Computed values

r²SCAN+rVV10 run on alpha-strontium phosphate finished: calculated band gap = 6.48 eV
r²SCAN0 run on tungsten oxytetrachloride [I4] finished: calculated band gap = 3.92 eV
GGA-PBEsol run on niobium pentaiodide [P-1] finished: calculated band gap = 0.63 eV [measured: NbI5 (phase not stated): band gap 1.0 eV]
G₀W₀@r²SCAN run on cubic double perovskite barium magnesium tungstate, at the r2SCAN geometry finished: calculated band gap = 4.78 eV
evGW0 run on ferroelectric lithium tantalate, at the r2SCAN geometry finished: calculated band gap = 6.18 eV [measured: band gap 4.7 eV]
DD-r²SCANH with spin-orbit coupling run on RbSc(SeO3)2 [P63mc], at the r2SCAN geometry finished: calculated band gap = 7.63 eV [measured: optical gap 4.9 eV (298 K, UV-vis diffuse reflectance)]
GGA-PBEsol run on tetragonal barium peroxide finished: calculated band gap = 2.06 eV
GGA-PBE run on half-Heusler LiCdP [F-43m] finished: calculated band gap = 0.60 eV [measured: band gap 1.3 eV (half-Heusler)]
BEEF-vdW run on spinel zinc ferrite [Fd-3m] finished: calculated band gap = 0.58 eV [measured: band gap 1.9 eV (approximate value)]
HSE run on Ba3NiSb2O9 [P63mc] finished: calculated band gap = 2.51 eV
PBEsol-1/2 run on AgCd2GaS4 [Pmn21], on the r2SCAN structure finished: calculated band gap = 2.55 eV [measured: band gap 2.28 eV (single crystal, 297 K, optical absorption edge)]
HSE run on Cs2AgF4 [Cmce] finished: calculated band gap = 2.66 eV [measured: Cs2AgF4 (phase not stated): optical gap 2.2 eV (charge-transfer absorption, optical absorption)]
PBE0 run on sodium telluride [Fm-3m] finished: calculated band gap = 3.52 eV
r²SCAN+rVV10, corrected for spin-orbit coupling run on PdTe2 [P-3m1] finished: calculated band gap = 0.00 eV [measured: band gap 0 eV (a metal, no gap)]
r²SCAN run on green phase Er211 (remark: 4f levels left out) finished: calculated band gap = 1.59 eV
G₀W₀@HSE06 run on hexagonal perovskite Ba5Nb4O15, at the r2SCAN geometry finished: calculated band gap = 4.83 eV [measured: band gap 3.85 eV (layered perovskite)]
optB86b-vdW run on cesium lithium sulfate [Pnma] finished: calculated band gap = 5.42 eV
r²SCAN run on TaCl5 [C2/m] finished: calculated band gap = 3.12 eV
B3LYP run on K3Ta2AsSe11 [Cc] (remark: it relaxed far from the starting structure) finished: calculated band gap = 2.49 eV
B3LYP run on CsB3O5 [P212121] finished: calculated band gap = 7.10 eV [measured: optical gap 7.42 eV (absorption edge)]
HSE06, corrected for spin-orbit coupling run on pyrochlore ytterbium titanate finished: calculated band gap = 4.04 eV
r²SCANh run on Ba4Ru3O10 [Cmce] finished: calculated band gap = 1.29 eV
mBJ run on CsDyCdSe3 [Cmcm], using the r2SCAN-rVV10 relaxed structure (remark: 4f levels left out) finished: calculated band gap = 3.17 eV [measured: band gap 2.51 eV (single crystal, (001) face)]
G₀W₀@HSE06 run on Bi2CdS4 [C2/m], on the r2SCAN+rVV10 structure finished: calculated band gap = 2.13 eV